Computed values

Mg₄SnZnO₆ in P2/m, at 2 GPa by PBEsol+D3(BJ) -> calculated smallest valence-to-conduction band gap at the same k-point 1.359 eV
HfZr3O8 in P-42m, +2% biaxial strain in the (001) plane by GW (G₀W₀@PBE) -> calculated smallest valence-to-conduction band gap at the same k-point 5.321 eV
ordered Sc₀.₅Ga₀.₅N in R3̄m, cell parameters taken from ScInN₂ by PBEsol -> calculated smallest valence-to-conduction band gap at the same k-point 1.760 eV
ordered Mg₀.₅Cd₀.₅SnO₃ in R3, +2% (0001) biaxial strain, out-of-plane dimension fixed by PBE -> calculated smallest valence-to-conduction band gap at the same k-point 1.581 eV
Ga₂Al₂SnO₈ in C2/m by optB88-vdW -> calculated smallest valence-to-conduction band gap at the same k-point 3.090 eV
orthorhombic LiMgN, -1.5% biaxial strain parallel to (100) by PBE0@PBE -> calculated smallest valence-to-conduction band gap at the same k-point 4.089 eV; vs experimental value: unstrained LiMgN (alloy, Fm-3m): band gap = 3.3 eV
delta-GaSe in P63mc, -0.5% uniaxial strain along [11-20] by HSE06@PBE -> calculated smallest valence-to-conduction band gap at the same k-point 1.742 eV; vs experimental value: GaSe (P63mc): band gap = 2.3 eV (film, 3 layers, 77 K, scanning tunnelling spectroscopy)
ordered In₀.₅Ga₀.₅N in P3m1 by rSCAN -> calculated smallest valence-to-conduction band gap at the same k-point 0.675 eV; vs experimental value: In0.5Ga0.5N (alloy, wurtzite, P63mc): band gap = 1.75 eV (film, 295 K, optical absorption)
ordered Mg₀.₄Zn₀.₆S₀.₈Se₀.₂ in R3m by PBE -> calculated smallest valence-to-conduction band gap at the same k-point 1.644 eV
zinc-blende ZnS in F-43m, -2.4% biaxial strain in the (001) plane by HSE06 -> calculated smallest valence-to-conduction band gap at the same k-point 3.488 eV; vs experimental value: unstrained ZnS (zincblende, F-43m): band gap = 3.7 eV (300 K)
ordered ZnTe₀.₅S₀.₂₅Se₀.₂₅ in Amm2, at 4 GPa by TASK -> calculated smallest valence-to-conduction band gap at the same k-point 2.293 eV
AlSiGeTaO₈ in I4̄m2, +1% biaxial strain parallel to (001) by r2SCAN -> calculated smallest valence-to-conduction band gap at the same k-point 4.659 eV
B₅Sb₃As₂ in Imm2 by PBE0@PBE -> calculated smallest valence-to-conduction band gap at the same k-point 1.982 eV
wurtzite CdO in P6₃mc by HSEsol -> calculated smallest valence-to-conduction band gap at the same k-point 0.975 eV; vs experimental value: CdO (phase not stated): smallest direct gap = 2.28 eV (100 K, thermoreflectance)
ordered Cd₀.₅Zn₀.₅Se₀.₅Te₀.₂₅S₀.₂₅ in P3m1 by r2SCANh -> calculated smallest valence-to-conduction band gap at the same k-point 0.854 eV
ordered Sn₀.₅Ge₀.₅O₂ in Pmn2₁, [100] axis strained by +2%, remaining dimensions unchanged by PW91 -> calculated smallest valence-to-conduction band gap at the same k-point 0.526 eV
ordered Ga₀.₇₅Al₀.₂₅As in I4̄2m, +1.5% biaxial strain parallel to (100) by HSE06@PBE -> calculated smallest valence-to-conduction band gap at the same k-point 1.344 eV; vs experimental value: Ga0.75Al0.25As (alloy, F-43m): band gap = 1.81 eV (film, 300 K, direct, reflectivity)
ordered AlTe₀.₅Se₀.₅ in R3m by PBEsol0 -> calculated smallest valence-to-conduction band gap at the same k-point 2.505 eV
TiSi₄C₅ in R3m, -1.2% biaxial strain parallel to (112̄0) by PBE -> calculated smallest valence-to-conduction band gap at the same k-point 1.469 eV
HT-LiCoO₂ by GW (G₀W₀@PBE) -> calculated smallest valence-to-conduction band gap at the same k-point 2.098 eV
ordered Ge₀.₅Si₀.₅C in P3m1 by HSE06@PBE -> calculated smallest valence-to-conduction band gap at the same k-point 4.838 eV
w-BN in P63mc, -1.5% uniaxial strain along [0001] by PBEsol -> calculated smallest valence-to-conduction band gap at the same k-point 8.292 eV; vs experimental value: BN (hexagonal (layered), P63/mmc): smallest direct gap = 6.42 eV (film, 300 K, photocurrent excitation spectroscopy)
ScInN2 in C2/m, -2.25% biaxial strain in the (001) plane by r2SCAN -> calculated smallest valence-to-conduction band gap at the same k-point 2.004 eV
GeSi₅ in P3m1, uniaxial [0001] strain of -1% by GFN1-xTB (tight binding) -> calculated smallest valence-to-conduction band gap at the same k-point 1.032 eV
ordered TiPtGe₀.₅Si₀.₅ in R3m by PBEsol -> calculated smallest valence-to-conduction band gap at the same k-point 1.197 eV
ordered In₀.₂₅Ga₀.₅Al₀.₂₅Sb in Pmm2, at 6 GPa by LDA -> calculated smallest valence-to-conduction band gap at the same k-point 0.588 eV
AgBiF₄ in R3̄m by PBE+D3 -> calculated smallest valence-to-conduction band gap at the same k-point 2.464 eV
CdSn₂GeO₄ in Cm, cell parameters taken from MgSn₂GeO₄ by rev-vdW-DF2 -> calculated smallest valence-to-conduction band gap at the same k-point 0.861 eV
ordered Mo₀.₅W₀.₅Te₁.₅S₀.₅, ultrathin sheet by HSE06 -> calculated smallest valence-to-conduction band gap at the same k-point 1.448 eV
ordered W₀.₂₅Mo₀.₇₅O₃, ultrathin sheet, under an in-plane biaxial strain of +2% by LDA -> calculated smallest valence-to-conduction band gap at the same k-point 2.704 eV
ordered Sn₀.₅Si₀.₅O₂ in Cmmm, uniaxial [100] strain of -0.8% by PBE0@PBE -> calculated smallest valence-to-conduction band gap at the same k-point 4.839 eV
ordered Ge₀.₅Si₀.₅O₂ in Cmmm by PBE0 -> calculated smallest valence-to-conduction band gap at the same k-point 5.683 eV